Computed values

Formula	Space group	System	measured	Functional	Result
PtSeO4	Cmcm	external pressure of 7.5 GPa	-	hybrid DFT (HSE06)	theoretical smallest direct gap 2.017 eV; hole mass (harmonic mean over directions) 2.852 m_e
cubic BZO	Pm-3m	-3% biaxial strain in (110), no Poisson relaxation	unstrained BaZrO3 (cubic perovskite, Pm-3m): smallest direct gap 5.3 eV (Gamma-Gamma)	vdW-DF-C09	theoretical smallest direct gap 3.221 eV
AlBrI2	P-1	external pressure of 4 GPa	-	DFT (LDA)	theoretical smallest direct gap 2.492 eV
Cd5Hg3S8	P3m1	P3m1-type order, 12% pairs of dissimilar atoms	-	TPSSh	theoretical smallest direct gap 0.953 eV; median energy of the optical transitions 5.675 eV
Au2Mo2O7	P-1	-	-	PBE0-1/3	theoretical smallest direct gap 3.420 eV
gallium(III) phosphide	Pa-3	lattice fixed to that of GaAs	unstrained GaP (F-43m): smallest direct gap 2.9 eV (0 K)	DFT (r2SCAN)	theoretical smallest direct gap 0.273 eV
RbLiWO4	P31c	-	-	DFT (PBEsol)	theoretical smallest direct gap 4.689 eV
C5H14ClN3	P21/c	-	-	HSE06+D3	theoretical smallest direct gap 5.981 eV
Hf2ZrSnS8	P1	at 1 GPa	-	HSE06+D3(BJ)	theoretical smallest direct gap 1.553 eV
Sr3NbN3	Cmcm	-	-	BLYP	theoretical smallest direct gap 1.296 eV
LiYBr4	P2/m	uniaxial [010] strain of +1%	-	HSEsol	theoretical smallest direct gap 4.257 eV
Sn4TeS7	R3m	-	-	hybrid DFT (HSE06)	theoretical smallest direct gap 0.667 eV
AlPGeS	P3m1	lattice fixed to that of AlPSiS	-	HLE16	theoretical smallest direct gap 2.823 eV
Zn2TiO4	P4322	-1.5% biaxial strain in the (001) plane	unstrained Zn2TiO4 (cubic inverse spinel, Fd-3m): optical gap 3.44 eV (direct Tauc plot, phase assigned within multiphase powder, diffuse reflectance Tauc plot)	hybrid DFT (HSE06)	theoretical smallest direct gap 4.142 eV; energy relative to the unstrained cell 3.445 meV/atom; mean in-plane stress, positive in tension -3.213 GPa
vacancy-ordered double perovskite caesium hexachloroplatinate	-	uniaxial [110] strain of +0.8%	unstrained Cs2PtCl6 (Fm-3m): optical gap 2.16 eV (powder)	evGW0@r2SCAN	theoretical smallest direct gap 5.045 eV
InAl3P2SbAs	Cm	(100)-plane biaxial strain: +2%	-	DFT (r2SCAN)	theoretical smallest direct gap 1.105 eV